Computed values

formula; symmetry; system; functional; calculated band gap [eV]; expt.
TaBi₂PO₁₀; Fmmm; 8 GPa; PBEsol; 0.00; -
CmS₂; P2₁/m; -; PBEsol+SOC; 0.00; -
CTe₂; P4₂/mnm; -; B3PW91; 2.21; -
Ca₂Y₄Au₄ZnAgIn₆; Imm2; -; HISS; 0.00; -
NaScS₂; R-3m; ε_[11-20] = +1.5%, uniaxial; HSE06; 2.68; -
Hg₆S₄SeTe; Cm; -; HSE06; 0.00; -
Nb₄CrFeB₄; P4/m; -; HSE06; 0.00; -
Ca₂SnO₄; Fddd; using the Sr₂SnO₄ cell parameters; LDA; 2.16; unstrained Ca2SnO4 (Pbam): band gap 5.05 eV
Cu₂InAlO₄; P2/m; under biaxial strain of -1% in the (100) plane; r2SCAN+D4; 1.40; -
C₂H₆O₆; P2₁/c; -; rVV10; 3.66; -
CS2; Pbcn; -; GW (G0W0 from HSE06); 6.26; -
bcc Hf; -; -; LDA; 0.00; Hf (P63/mmc): band gap 0 eV (a metal, no gap)